ZrTiPt$_{2}$Si$_{2}$ (zirconium titanium platinum silicide) (space group P-4m2, No. 115); LMBJ; directionally averaged hole effective mass (harmonic mean) 0.615 mₑ
Hf2Si (space group I4/mcm), +1.2% biaxial strain in the (001) plane; r²SCAN; lowest Γ-point phonon frequency excluding acoustic modes (imaginary reported as negative) 108.2 cm^-1
wurtzite InBi; TM; cell volume per atom 37.8 A^3/atom [expt.: InBi (P4/nmm): volume 29.88 Å³/atom (diffraction)]
Mg2STe (space group R3m); GGA-PBEsol; cell volume per atom 27.5 A^3/atom
Nb-V-Ru compound NbVRu (space group I4mm, No. 107); PET-MAD-S 1.6 (machine-learned potential); enthalpy of formation -0.28 eV atom⁻¹
Au$_{3}$NbSeTe$_{3}$ (space group R3m, No. 160); optB88-vdW; enthalpy of formation -0.18 eV atom⁻¹
Ba$_{4}$SnSiTe$_{8}$ (space group Pm, No. 6); MACE-MPA-0 (machine-learned potential) (remark: without LO-TO splitting); top zone-centre optical mode 344 cm^-1
Ge$_{3}$SiO$_{8}$ (space group P2/m, No. 10); PET-OMAD-S (machine-learned potential); cell volume per atom 9.0 A^3/atom
Ag$_{2}$Te$_{2}$Se (space group C2/m, No. 12); SCAN+rVV10; cell volume per atom 25.5 A^3/atom
ZrSi2C3 (space group Imm2); PET-MAD-S 1.6 (machine-learned potential); bulk elastic modulus 182 GPa
CsScO$_{2}$ (cesium scandium oxide) (space group P6$_{3}$/mmc, No. 194); GGA-PBEsol; cell volume per atom 15.7 A^3/atom
Pb$_{4}$CdSTe$_{4}$ (space group R-3m, No. 166), at 6 GPa; CAM-B3LYP; cell volume per atom 29.2 A^3/atom